Experiment gives In2O3 (bixbyite, Ia-3) an electronic permittivity of 4.6. Experiment gives In2O3 (cubic, Tl2O3 type, Ia-3) a refractive index of 2.08 (at 589.3 nm). We ran DFT (PBEsol) on corundum-type In2O3 [R-3c, no. 167] (remark: doubtful) and found that its mean electronic relative permittivity is 5.137 and its long-wavelength refractive index (mean over directions) is 2.267.
When HfSiC2 [R3m, no. 160] is calculated with DFT (PBEsol) (remark: doubtful), the mean electronic relative permittivity is 12.32 and the long-wavelength refractive index (mean over directions) is 3.510.
When the indium gallium aluminum nitride InGa2Al3N6 [P31m, no. 157] is calculated with r2SCAN+D3(BJ), the mean electronic relative permittivity is 4.968, the long-wavelength refractive index (mean over directions) is 2.229 and the birefringence (extraordinary less ordinary index) is 0.045.
We ran DFT (PBEsol) on Mg2CdZnSO3 [Pm] (remark: doubtful) and found that its mean electronic relative permittivity is 4.614 and its long-wavelength refractive index (mean over directions) is 2.148.
In experiments on GeO2 (P42/mnm), the electronic permittivity is 4.4 (along c). We ran DFT (PBEsol) on hexagonal GeO2 and found that its mean electronic relative permittivity is 3.176.
We ran DFT (PBE) on HfGeSn2O8 [Immm, no. 71] (remark: doubtful) and found that its mean electronic relative permittivity is 4.727 and its long-wavelength refractive index (mean over directions) is 2.174.
When Rb2FBr [P4/mbm, no. 127] is calculated with DFT (r2SCAN), the mean electronic relative permittivity is 2.354.
We ran DFT (PBE) on TiGeSi2N4O2 [P1, no. 1] and found that its mean electronic relative permittivity is 4.231 and its long-wavelength refractive index (mean over directions) is 2.057.
When the cesium potassium platinum carbide CsKPtC2 [P3m1, no. 156] is calculated with DFT (PBE) (remark: doubtful), the mean electronic relative permittivity is 6.745.
We ran DFT (PBEsol) on the lithium aluminum gallium carbide Li4Al3GaC4 [P-43m, no. 215] (remark: doubtful) and found that its mean electronic relative permittivity is 7.766 and its long-wavelength refractive index (mean over directions) is 2.787.
We ran PBE+D3(BJ) on SiGe3C2O4 [C2] and found that its mean electronic relative permittivity is 4.650 and its long-wavelength refractive index (mean over directions) is 2.156.
We ran DFT (PBE) on KNaSbNbO6 [F-43m, no. 216] and found that its mean electronic relative permittivity is 4.751, its long-wavelength refractive index (mean over directions) is 2.180 and its birefringence (extraordinary less ordinary index) is 0.000.
We ran DFT (PBEsol) on ScInGaAlO6 [R3] and found that its mean electronic relative permittivity is 4.415, its long-wavelength refractive index (mean over directions) is 2.101 and its birefringence (extraordinary less ordinary index) is -0.076.
We ran DFT (PBE) on the indium aluminum gallium nitride In3AlGa2N6 [C2/m, no. 12] (remark: doubtful) and found that its mean electronic relative permittivity is 9.268.
In the lab, ZnO (P63mc) shows an electronic permittivity of 3.7. In the lab, ZnO (phase not stated) shows a refractive index of 2.01 (at 589 nm, hexagonal). In the lab, ZnO (zincite, P63mc) shows a size of the birefringence of 0.016 (at 589 nm, uniaxial positive). We ran DFT (PBEsol) on rock-salt ZnO [Fm-3m, no. 225] and found that its mean electronic relative permittivity is 5.417, its long-wavelength refractive index (mean over directions) is 2.327 and its birefringence (extraordinary less ordinary index) is 0.000.
When HfGeSi4N8 [Pm, no. 6] is calculated with DFT (PBEsol), the mean electronic relative permittivity is 5.018.
When SnPb2GeCl8 [Pm, no. 6] is calculated with DFT (PBE), the mean electronic relative permittivity is 4.079 and the long-wavelength refractive index (mean over directions) is 2.020.
When the magnesium cadmium zinc oxide MgCdZnO3 [P-3m1, no. 164] is calculated with DFT (PBE) (remark: doubtful), the mean electronic relative permittivity is 5.352 and the long-wavelength refractive index (mean over directions) is 2.313.
When the hafnium titanium oxide HfTi3O8 [I-42m, no. 121] is calculated with DFT (PBEsol), the mean electronic relative permittivity is 7.069, the long-wavelength refractive index (mean over directions) is 2.659 and the birefringence (extraordinary less ordinary index) is -0.341.
When Li3Na3Cl4Br2 [C2/m, no. 12] is calculated with DFT (PBEsol), the mean electronic relative permittivity is 2.921 and the long-wavelength refractive index (mean over directions) is 1.709.
Experimentally, BeCl2 (phase not stated) has a refractive index of 1.719 (293 K). When α-BeCl2 is calculated with PBE+D3(BJ), the mean electronic relative permittivity is 2.650 and the long-wavelength refractive index (mean over directions) is 1.628.
When SnZnCdGeO6 [R3, no. 146] is calculated with DFT (PBE), the mean electronic relative permittivity is 4.843 and the long-wavelength refractive index (mean over directions) is 2.201.
In experiments on AlAs (F-43m), the electronic permittivity is 8.16 (zincblende) and the refractive index is 3.18 (at the band-gap energy). When the aluminum arsenide AlAs is calculated with DFT (PBE), the mean electronic relative permittivity is 9.603, the long-wavelength refractive index (mean over directions) is 3.099 and the birefringence (extraordinary less ordinary index) is 0.000.
When the lutetium chloride LuCl3 [C2/m, no. 12] is calculated with PBE+D3(BJ), the mean electronic relative permittivity is 2.994.